MgZn2Te3 (P3m1), at 2 GPa by PBE => mean atomic volume 29.7 Å³/atom
vanadium ruthenium oxide VRuO4 (#65), +2.4% uniaxial deformation along [001] by PBE => mean atomic volume 10.3 Å³/atom
LaAgCu intermetallic (#187) by PBE => mean atomic volume 23.2 Å³/atom
MnCoPt3Pd3 (P-4m2), -1.2% uniaxial strain along [001] by PET-OMat-S (machine-learned potential) => mean atomic volume 14.8 Å³/atom
bismuth orthotantalate (BiTaO4) (#115) by SevenNet-0 (machine-learned potential) => mean atomic volume 12.6 Å³/atom [observed: BiTaO4 (Pnna): volume 13.72 Å³/atom (diffraction)]
perovskite calcium manganese oxide (#62), spins antiparallel between neighbouring (001) planes by r²SCAN => mean atomic volume 10.3 Å³/atom
2H-zinc monosulfide, -2.4% (11-20) biaxial strain by PBE+D3 => mean atomic volume 19.4 Å³/atom [observed: unstrained ZnS (P63mc): volume 19.81 Å³/atom (diffraction)]
bcc Fe (Im-3m) by PBEsol => mean atomic volume 10.8 Å³/atom [observed: volume 11.77 Å³/atom (300 K, diffraction)]
Hg6S5Se (#156) by PBE => mean atomic volume 27.7 Å³/atom
Sr2HfRuO6 (I4/m) by PBEsol => mean atomic volume 12.6 Å³/atom
α-PbO2-type germanium(IV) oxide by PBEsol => mean atomic volume 9.2 Å³/atom [observed: GeO2 (P42/mnm): volume 9.21 Å³/atom (diffraction)]
Ag5CdSn2 intermetallic (#25) by PET-OMAD-S (machine-learned potential) => mean atomic volume 18.7 Å³/atom
TiSn2S5Se (#156), +2.25% uniaxial deformation along [0001] by MACE-MPA-0+D3(BJ) (machine-learned potential) => mean atomic volume 22.2 Å³/atom
Cu2GaAlO4 (P-3m1) by PBE => mean atomic volume 10.8 Å³/atom
ordered CdS0.5Se0.5 (#156), +1% uniaxial deformation along [0001] by r2SCAN+D4 => mean atomic volume 26.9 Å³/atom
titanium cobalt tin silicide TiCo6Sn3Si3 (#156) by PBE => mean atomic volume 13.9 Å³/atom
NbSiC2 (R3m) by PBEsol => mean atomic volume 12.1 Å³/atom
tantalum tin selenide Ta4SnSe10 (#160), -1.2% (0001) biaxial strain by PBE+D3(BJ) => mean atomic volume 21.5 Å³/atom
Bi4OSe4Te (#8) by MACE-MPA-0+D3(BJ) (machine-learned potential) => mean atomic volume 28.8 Å³/atom
lanthanum palladium germanide LaPd2Ge2 (#139) by PET-OMAD-S (machine-learned potential) => mean atomic volume 18.9 Å³/atom
ordered ZnSe0.2Te0.8 (#12) by PET-OMAD-S (machine-learned potential) => mean atomic volume 21.9 Å³/atom
ordered Mg0.5Cd0.5Se0.25Te0.75 (#5) by PET-OMAD-S+D3(BJ) (machine-learned potential) => mean atomic volume 30.8 Å³/atom
Nb2CuAl intermetallic (#47), +0.5% (001) biaxial strain by PET-OMat-S (machine-learned potential) => mean atomic volume 16.1 Å³/atom
ordered Ba0.5Sr0.5TiO3 (#107), +2.4% (001) biaxial strain by rigid-ion Morse (force field) => mean atomic volume 12.8 Å³/atom
sodium scandium niobium oxide NaScNb2O6 (#123) by PW91 => mean atomic volume 12.6 Å³/atom
hafnium zirconium niobium oxide HfZr2Nb2O10 (#166), -2% (0001) biaxial strain by PBE => mean atomic volume 10.7 Å³/atom
cadmium monosulfide (CdS) (#186) by LDA => mean atomic volume 24.4 Å³/atom [observed: CdS (F-43m): volume 24.81 Å³/atom (diffraction)]
strontium calcium titanium oxide Sr2CaTi3O9 (#65), -2% uniaxial deformation along [010] by rigid-ion Morse (force field) => mean atomic volume 11.7 Å³/atom
hafnium niobium nitride HfNb5N6 (#12) by PBE => mean atomic volume 11.0 Å³/atom
ordered W0.5Mo0.5 (#67), -1.5% (001) biaxial strain by PBEsol => mean atomic volume 15.2 Å³/atom
Li5Fe7O12 (C2) by PBE+U => mean atomic volume 9.4 Å³/atom
Ru2RhNi intermetallic (#10), at 5 GPa by r²SCAN => mean atomic volume 12.7 Å³/atom